Simulation summary

MACE-MPA-0 (machine-learned potential) run on ordered Na3OCl0.5Br0.5 [Cmmm] finished: volume = 20.0 Å3/atom
N12 run on Mn2CoAl [F-43m], +0.75% biaxial strain in the (110) plane (remark: doubtful) finished: volume = 11.2 Å3/atom
r2SCAN run on Ba2Al7Sn [P-4m2] finished: mass density = 3.937 g/cm³, mean nearest-neighbour distance = 2.890 angstrom, a = 4.689 angstrom, c-axis length = 11.17 angstrom, Al-site bond distance averaged over the first neighbor shell = 2.746 angstrom
evGW@r2SCAN run on BaCu2TiS4 [I222], at 3 GPa finished: calculated lowest direct band-gap energy E_dir = 1.934 eV
HSE06 run on MgCu2SiSSe3 [Cm] finished: E_f = -0.73 eV per atom
PBEsol run on Cd2GeO4 [I4/mmm] (remark: doubtful) finished: hole eff. mass (directional harmonic avg.) = 1.665 m_0
revM11 run on SrYAuS3 [Cmcm] finished: calculated band-gap energy = 7.39 eV
PET-OMAD-S+D3(BJ) (machine-learned potential) run on tetradymite-type Sb2SeTe2 finished: E_f = -0.18 eV per atom
HSE06 run on AgBiTe2 [R3m] (remark: doubtful: it relaxed to a cell whose proportions differ from the given one's by over 8%) finished: E_f = -0.10 eV per atom
r2SCAN run on Co4Ga3Ge [P4/mmm], at 10 GPa finished: calculated band-gap energy = 0.00 eV
LDA run on C10H6Tl2F4N4 [C2/m], at 3 GPa (remark: doubtful) finished: hole eff. mass (directional harmonic avg.) = 2.083 m_0
PET-OMAD-S (machine-learned potential) run on HfMo3N4 [C2/m] (remark: without LO-TO splitting) finished: highest-frequency Γ mode without LO–TO splitting = 620 cm^-1
rMS-RPBEl run on cubic perovskite BaNbO3 [Pm-3m], +2% biaxial strain in the (110) plane finished: volume = 14.3 Å3/atom; vs experiment: unstrained BaNbO3 (Pm-3m): volume = 13.18 Å³/atom (diffraction)
HSE06+D3 run on C2ZnN2Te2 [C2/m], at 0.5 GPa (remark: doubtful: two programs disagree under rVV10) finished: Te-site bond distance averaged over the first neighbor shell = 2.063 angstrom
LDA run on V2B [I4/mcm] finished: volume = 10.0 Å3/atom
r2SCAN run on Cs2MoBr5I [I4mm], -2.25% biaxial strain in the (001) plane finished: magnetization M = 0.22 μB per atom
GFN1-xTB (tight binding) run on Ga2Al4P5As [P3m1], -4.5% biaxial strain in the (0001) plane finished: strain energy Es = 45.56 meV/atom, avg. in-plane stress (+ = tension) = -8.128 GPa
rev-vdW-DF2 run on C2H6N4Se2 [P2_1/c], at 4.5 GPa (remark: doubtful: it relaxed to a cell whose proportions differ from the given one's by over 8%) finished: effective mass of electrons = 1.33 m_0
PBEsol run on HfTi2Cr2N5 [R3m] finished: E_f = -1.34 eV per atom
r2SCAN run on MoN [P6_3/mmc], +3% shear strain between [0001] and [11-20] finished: mean nearest-neighbour distance = 2.129 angstrom, shortest N–X distance (X in the first shell) = 2.111 angstrom, d_max from N to its first coordination shell = 2.241 angstrom
MACE-MPA-0 (machine-learned potential) run on Rh5Cu4 [I4/mmm] (remark: without LO-TO splitting) finished: highest-frequency Γ mode without LO–TO splitting = 193 cm^-1
MACE-MPA-0 (machine-learned potential) run on InMn2Rh3 [P4/mmm], +1.6% uniaxial strain along [001] finished: strain energy Es = 1.297 meV/atom, uniaxial stress (tension positive) = 1.682 GPa
HSE06 run on In2GaAs3 [P-4m2] finished: volume = 26.6 Å3/atom
r2SCAN run on CoGe2 [I4/mmm] finished: volume = 13.9 Å3/atom
PBEsol run on Ag7Zr6F31 [R-3], +1% uniaxial strain along [11-20], other dimensions held finished: strain energy Es = 0.505 meV/atom, uniaxial stress (tension positive) = 1.294 GPa
HSEsol run on InSiTe3, two-dimensional structure, +1.5% biaxial strain in its plane finished: calculated lowest direct band-gap energy E_dir = 1.452 eV, hole eff. mass (directional harmonic avg.) = 0.354 m_0
PBEsol run on Cu5WSi4 [P4/mmm] finished: min. optical phonon freq. at Γ (imag. as negative) = 52.67 cm^-1
LDA run on NbW3Mo [Fmm2], at 8 GPa finished: near-Fermi-level density of states (DOS, window half-width ≈ 0.2 eV) = 0.451 states/eV per atom
vdW-DF2 run on Ag2SnPbTe4 [Fmm2] finished: volume = 40.8 Å3/atom
GFN1-xTB (tight binding) run on ordered Si0.5Sn0.5 [P6_3mc], +3% biaxial strain in the (0001) plane finished: volume = 28.6 Å3/atom
PET-OMat-S (machine-learned potential) run on CaMn2N3 [Cmcm] finished: volume = 12.9 Å3/atom
HSE06 run on Sr4Ni3As [Pmm2] finished: E_f = -0.31 eV per atom